Simulation summary

Task: estimate the r2SCAN meta-GGA result for Ga3AlSb4 [I222, orthorhombic].
Answer: cell length a 3.150 Å, b-axis lattice constant 7.712 Å and cell parameter along the c axis 15.45 Å

Q: What does r2SCAN meta-GGA give for W4MoSi10 [C2/m, monoclinic]?
A: The cell length a is 8.441 Å, the b-axis lattice constant is 3.212 Å, the cell parameter along the c axis is 15.03 Å, the calculated density is 9.173 g/cm3, the average distance from each atom to its closest neighbor is 2.588 Å and the ∠(a, c) of the conventional cell is 98.92 deg.

Task: estimate the r2SCAN meta-GGA result for Ti2AgAl3 [P3m1, trigonal].
Answer: cell length a 2.923 Å and cell parameter along the c axis 13.52 Å

Experiment gives Mo3Sn (Pm-3n) a = 5.094 Å.
Task: estimate the r2SCAN meta-GGA result for Cr3Si-type Mo3Sn.
Answer: cell length a 5.094 Å